compound  space group  system  lab value  theory  calculated Eg (direct) [eV]
rock salt CsBr(001)  -  10.8 Å thick film  bulk CsBr (Pm-3m): band gap = 7.3 eV  DFT-HSE06  5.312
monoclinic Ge4Si  C2/m, no. 12  -  Si0.2Ge0.8 (hexagonal (lonsdaleite, 2H) random alloy, P63/mmc): band gap = 0.57 eV (nanostructure, 4 K, photoluminescence)  GLLB-SC  0.952
monoclinic SnSSe  C2/m, no. 12  isolated sheet, 2-layer-thick film  -  PBE+D3(BJ)  1.029
hexagonal BN  P-6m2, no. 187  isolated sheet, 2-layer-thick film  BN (hexagonal (layered), P63/mmc): smallest direct gap = 6.42 eV (film, 300 K, photocurrent excitation spectroscopy)  DFT-HSE06  5.952
CuPt-ordered InGaSb2(11-20)  -  9.1 Å thick film  bulk Ga0.5In0.5Sb (alloy, F-43m): band gap = 0.43 eV  DFT-r2SCAN  1.145
BiTeI  P3m1  sheet, 1 layer  bulk BiTeI (P-3m1): band gap = 0.38 eV  r2SCAN+D3(BJ)  2.229
orthorhombic HfZrO4(010)  Pmmn, no. 59  7.1 Å thick film  -  revPBE  3.617
Sn2STe  Cm  (010) surface, 8.5 Å film  -  optB88-vdW  0.786
orthorhombic In2AlPAs2  Imm2, no. 44  -  -  BLYP  0.464
rhombohedral SnBiSbTe4  R3m, no. 160  isolated sheet, 1 layer thick  -  DFT-r2SCAN  0.953
trigonal Sc2AlN3  P-3m1, no. 164  -  -  DFT (LDA)  1.756
TiO2(B)  C2/m  -  TiO2 (anatase, I41/amd): smallest direct gap = 3.5 eV  SCAN  3.366